Task: estimate the PBEsol result for YGa2InN4 (space group P3m1) (remark: without LO-TO splitting).
Answer: top zone-centre optical mode 660 cm-1

In the lab, MoP (P-6m2) shows a highest zone-centre phonon of 409 cm⁻¹ (single crystal, Raman at room temperature).
Q: What does PET-MAD-S 1.6 (machine-learned potential) give for MoP (space group P-6m2) (remark: without LO-TO splitting)?
A: The top zone-centre optical mode is 369 cm-1.

In experiments on MgO (rocksalt, Fm-3m), the highest zone-centre phonon is 396 cm⁻¹ (single crystal, 300 K, infrared spectroscopic ellipsometry).
Task: estimate the MACE-MPA-0+D3(BJ) (machine-learned potential) result for MgO (space group P6_3mc) (remark: without LO-TO splitting).
Answer: top zone-centre optical mode 630 cm-1

Task: estimate the PET-OMat-S (machine-learned potential) result for In4AsSb3 (space group P-43m) (remark: without LO-TO splitting).
Answer: top zone-centre optical mode 180 cm-1

Q: What does r2SCAN give for ScNiAs (space group F-43m) (remark: without LO-TO splitting)?
A: The top zone-centre optical mode is 267 cm-1.

Experimentally, unstrained Ag2O (Pn-3m) has a highest zone-centre phonon of 540 cm⁻¹ (powder, 300 K, far-infrared absorption).
Task: estimate the PBEsol result for cubic Ag2O (space group Pn-3m) (+1.6% isotropic strain within the (110) plane) (remark: without LO-TO splitting).
Answer: top zone-centre optical mode 571 cm-1

Q: What does SevenNet-l3i5 (machine-learned potential) give for AlGa2As3 (space group P3m1) (remark: without LO-TO splitting)?
A: The top zone-centre optical mode is 338 cm-1.

Task: estimate the GFN1-xTB (tight binding) result for W3NbSe8 (space group Pmm2) (remark: without LO-TO splitting).
Answer: top zone-centre optical mode 303 cm-1